Calculated properties

Mg₂Zn₂SnSiO₈ [C2/m] / HSE06 hybrid DFT / energy of formation: -2.2 eV per atom
LaPtSi [I4₁md], biaxially strained by -1% in the (001) plane / HSE06 hybrid DFT / lowest optical phonon at the zone centre (negative if imaginary): 68.53 cm⁻¹
TiPt₆Si₄ [P6̄m2] / DFT (PBEsol) / elastic constant C33: 286.1 GPa / elastic constant C44: 47.59 GPa / Poisson's ratio (Hill average): 0.398 / longitudinal speed of sound in a polycrystal: 4.607 km/s / transverse speed of sound in a polycrystal: 1.895 km/s / elastic Debye temperature: 259.8 K
Lu3InS6 [R3], on the lattice of Y3InS6 / r²SCANh / computed smallest direct gap: 3.035 eV
La₂MnO₄ [I4/mmm] / AM05+U / net moment: 0.0 μB per atom
Sr2AuN [R-3m] / DFT (PBEsol) / volume: 23 Å³ per atom [lab value: Sr2AuN (Cmcm): volume = 23.61 Å³/atom (diffraction)]
AlTe [R-3m], started as C2/m / DFT-LDA (remark: doubtful: it includes the strain energy of another functional's geometry) / energy relative to the R3m structure: 3.41 meV/atom
CSe [P2₁3] / rev-vdW-DF2 / volume: 23 Å³ per atom
NbInSn [Cmcm], cell parameters taken from ZrInSn / r2SCAN meta-GGA (remark: without LO-TO splitting) / top optical phonon: 177 cm⁻¹
CsKBe₂Br₆ [Cm] / DFT (PBEsol) / mean electronic relative permittivity: 2.980 / long-wavelength refractive index (mean over directions): 1.726
hexagonal-diamond germanium, ε_[11̄00] = -1%, uniaxial / M06 / computed smallest direct gap: 0.848 eV
SrLiBi [I4₁md] / r2SCAN meta-GGA / density: 5.505 g/cm³ / mean distance to the nearest neighbour: 3.018 Å / lattice constant a: 4.705 Å / lattice constant c: 16.54 Å / mean distance from the Li site to its 3 nearest neighbours: 2.737 Å
Si₄Ge₃Sn [Cm], biaxially strained by -1% in the (001) plane / DFT (PBEsol) / volume: 23 Å³ per atom
Mn₂IrIn [F4̄3m] / HSE06 hybrid DFT (remark: not the ground state) / lowest optical phonon at the zone centre (negative if imaginary): 116.6 cm⁻¹
TaW₃Mo₄ [Pmmm], biaxially strained by -1.5% in the (100) plane / r2SCAN meta-GGA / density of states within about 0.2 eV of the Fermi level: 0.466 states/eV per atom / mean in-plane stress, positive in tension: -9.197 GPa
Pb₂Cd₂S₃Te [Pm] / DFT-LDA / mean electron mass: 0.24 electron masses
PtAg2Zn3 [P4/mmm] / r2SCAN meta-GGA / lowest optical phonon at the zone centre (negative if imaginary): 57.26 cm⁻¹
Cd₅S₄Te [I4̄m2] / SevenNet-0 (machine-learned potential) / volume: 28 Å³ per atom
ReSeTe [Pm] / DFT-LDA (remark: doubtful: it includes the strain energy of another functional's geometry) / energy of formation: -0.1 eV per atom
Ge₃Si₂ [Imm2] / r2SCAN meta-GGA / lattice constant a: 3.943 Å / lattice constant b: 3.945 Å / lattice constant c: 27.80 Å / density: 4.210 g/cm³ / mean distance to the nearest neighbour: 2.401 Å
CV₂ [P3̄m1], ε_[112̄0] = +2.4%, uniaxial / HSE06 hybrid DFT / computed band gap: 0.0 eV [lab value: unstrained VC0.5 (alloy, orthorhombic, Pbcn): band gap = 0 eV (a metal, no gap)]
MgSn8 [I4/mmm], on the lattice of MgIn8 / HSE12s / computed band gap: 0.0 eV
SnGe7Si4 [P3m1] / r²SCAN+rVV10 / volume: 23 Å³ per atom
Al5As4Sb [I-4m2], -0.5% uniaxial strain along [001] / r2SCAN meta-GGA / energy relative to the unstrained cell: 0.141 meV/atom / uniaxial stress, positive in tension: -0.371 GPa